Calculated properties

ordered Hf₀.₅Ti₀.₅N (No. 129) / PBEsol / compression modulus 276 GPa
fluorite-type BaCl₂ / PBEsol / density 3.637 g/cc / mean distance to the closest neighbouring atom 3.137 Å / lattice constant a 7.245 Å / average nearest-neighbor distance at the 8-coordinate Ba site 3.137 Å [experimental value: a = 7.34 Å (fluorite); BaCl2 (Pnma): density 3.856 g/cm³ (297 K)]
delta-NTi, pressure: 6 GPa / PW91 / volume per atom 9.4 A^3/atom [experimental value: NTi (Fm-3m) at ambient pressure: volume 9.51 Å³/atom (diffraction)]
w-BN, (10-10) biaxial strain, ε = -3.6% / PBEsol / unit cell dimension c 4.053 Å / density 3.738 g/cc / mean distance to the closest neighbouring atom 1.521 Å / min. B–1NN distance 1.521 Å / longest B–neighbour distance in the first coordination sphere 1.553 Å / out-of-plane strain normal to (10-10) 0.825 % [experimental value: unstrained BN (wurtzite (B4), P63mc): a = 2.55, c = 4.215 Å (X-ray powder diffraction); unstrained BN (wurtzite, P63mc): density 3.47 g/cm³ (calculated from X-ray data)]
CsCl-type AgY / LDA / volume per atom 22.1 A^3/atom [experimental value: volume 23.70 Å³/atom (diffraction)]
CdPd (No. 123) / PBEsol / density of states within about 0.2 eV of the Fermi energy 0.243 states/eV per atom / ⟨vF⟩ 11.14 10⁵ m/s / GH 45.67 GPa / VRH-averaged elastic modulus E 123.5 GPa / elastic stiffness constant C11 189.6 GPa / elastic stiffness constant C12 95.15 GPa
zinc-blende CdSe, -2.4% uniaxial deformation along [001], cell otherwise fixed / LDA / directionally averaged hole effective mass (harmonic mean) 0.140 mₑ / strain-induced change in total energy 3.551 meV per atom / uniaxial normal stress (compression negative) -1.745 GPa [experimental value: unstrained CdSe (P63mc): hole mass 0.6 m_e]
B₂Ti (No. 191), same cell size and shape as ZrB₂ / PBEsol / phonon-limited basal-plane resistivity at 300 K 11.50 μΩ cm / phonon resistivity ρph parallel to c at T = 300 K 14.26 μΩ cm / electron-phonon coupling parameter 0.134 / electron mean free path λ (300 K) 22.13 nm [experimental value: unstrained B2Ti (P6/mmm): resistivity 9 μΩ cm (298 K), resistivity 6.5 μΩ cm (single crystal, along c, 293 K)]
HfMoN₂ (No. 187) / r2SCAN / volume per atom 10.9 A^3/atom
Ge₅Si (No. 156), (11-20) biaxial strain, ε = +1.5% / GFN1-xTB (tight binding) / strain-induced change in total energy 4.425 meV per atom / average in-plane stress (tensile positive) 1.902 GPa
rock-salt CaS, (001) biaxial strain, ε = +2.4% / LDA / strain-induced change in total energy 12.38 meV per atom / average in-plane stress (tensile positive) 3.569 GPa
ScInN2 (R3m) / PBEsol / directionally averaged hole effective mass (harmonic mean) 0.924 mₑ / GH 45.87 GPa / VRH-averaged elastic modulus E 124.2 GPa / elastic stiffness constant C11 229.7 GPa / elastic stiffness constant C12 113.5 GPa
zinc-blende Sn₀.₅Ge₀.₅, (001) biaxial strain, ε = +3% / r2SCAN / density 5.346 g/cc / mean distance to the closest neighbouring atom 2.684 Å / min. Sn–1NN distance 2.684 Å / longest Sn–neighbour distance in the first coordination sphere 2.684 Å / out-of-plane strain normal to (001) -2.599 %
HfSnS4 (I-4) / PBEsol (remark: doubtful) / volume per atom 27.7 A^3/atom
NaP₃ (No. 166) / WC / frequency of the lowest Γ-point optical mode (negative values denote imaginary frequencies) 54.12 cm⁻¹
fluorite-type Cl₂Sr (No. 225), pressure: 4.5 GPa / PBEsol / lattice constant a 6.699 Å / density 3.502 g/cc / mean distance to the closest neighbouring atom 2.901 Å / min. Sr–1NN distance 2.901 Å / longest Sr–neighbour distance in the first coordination sphere 2.901 Å / volumetric change -9.047 % [experimental value: Cl2Sr (C1 (fluorite or antifluorite type), Fm-3m) at ambient pressure: a = 6.98 Å; Cl2Sr (fluorite, Fm-3m) at ambient pressure: density 3.052 g/cm³ (300 K, X-ray)]
AgPt (No. 164) / PBEsol (remark: doubtful) / density of states within about 0.2 eV of the Fermi energy 0.656 states/eV per atom / ⟨vF⟩ 5.528 10⁵ m/s
α-Hf, +1.5% [0001]/[11-20] shear strain / PBEsol / mean distance to the closest neighbouring atom 3.075 Å / min. Hf–1NN distance 3.075 Å / longest Hf–neighbour distance in the first coordination sphere 3.160 Å
zircon-type HfO₄Si / PBEsol / GH 111.0 GPa / VRH-averaged elastic modulus E 287.7 GPa / elastic stiffness constant C11 441.3 GPa / elastic stiffness constant C12 73.41 GPa / elastic stiffness constant C13 152.9 GPa / elastic stiffness constant C33 491.8 GPa [experimental value: Young's modulus 297 GPa (powder, nanoindentation)]
Ir3Sn2S2 (R-3m) / PW91 / density of states within about 0.2 eV of the Fermi energy 0.378 states/eV per atom
HfZn₃ (No. 225) / LDA / frequency of the lowest Γ-point optical mode (negative values denote imaginary frequencies) 157.4 cm⁻¹
LiRhGa2 (Fm-3m) / PET-OMAD-S (machine-learned potential) (remark: without LO-TO splitting) / top zone-centre optical mode 387 cm⁻¹
ordered Sc₀.₂₅Ga₀.₅Al₀.₂₅N (No. 115) / PET-OMat-S (machine-learned potential) / frequency of the lowest Γ-point optical mode (negative values denote imaginary frequencies) 128.1 cm⁻¹ / average κL at 300 K 59.83 W/(m K) / lattice thermal conductivity κ⊥ (normal to c) at 300 K 72.97 W/(m K) / lattice thermal conductivity in the c direction at 300 K 33.55 W/(m K) / orientation-averaged phonon thermal conductivity at 300 K for isotopically pure material 62.51 W/(m K)
BeTiSi (P63/mmc) / LDA / volume per atom 12.1 A^3/atom
B2 AlCo / PBEsol / volume per atom 11.2 A^3/atom
Ni₃S₂Sn₂ (No. 166), same cell size and shape as Rh₃Sn₂S₂ / PBEsol / room-temperature resistivity 89.5 μΩ cm [experimental value: unstrained Ni3S2Sn2 (R-3m): resistivity 40 μΩ cm (polycrystal, 98% dense, 300 K, Linseis LSR3-800)]
C₂HfSi (No. 115) / PBE / compression modulus 173 GPa
C₃Ti₂V (No. 139) / PBEsol / lattice constant a 2.997 Å / unit cell dimension c 12.68 Å / density 5.330 g/cc / mean distance to the closest neighbouring atom 2.088 Å
Ru₂Ta₃W (No. 123) / r2SCAN / density of states within about 0.2 eV of the Fermi energy 0.606 states/eV per atom / GH 96.69 GPa / VRH-averaged elastic modulus E 258.6 GPa / elastic stiffness constant C11 380.7 GPa / elastic stiffness constant C12 241.6 GPa / elastic stiffness constant C13 177.1 GPa
zinc-blende CdS, (001) biaxial strain, ε = +1.2% / PBEsol+D3 / directionally averaged hole effective mass (harmonic mean) 0.300 mₑ / strain-induced change in total energy 1.034 meV per atom / average in-plane stress (tensile positive) 0.552 GPa [experimental value: unstrained CdS (wurtzite, P63mc): hole mass 0.8 m_e]
PdS (No. 131) / PBEsol / GH 20.24 GPa / VRH-averaged elastic modulus E 57.36 GPa / elastic stiffness constant C11 155.8 GPa / elastic stiffness constant C12 56.02 GPa / elastic stiffness constant C13 112.9 GPa / elastic stiffness constant C33 248.7 GPa
MgZnO2 (I41/amd) / rigid-ion Morse (force field) / volume per atom 9.3 A^3/atom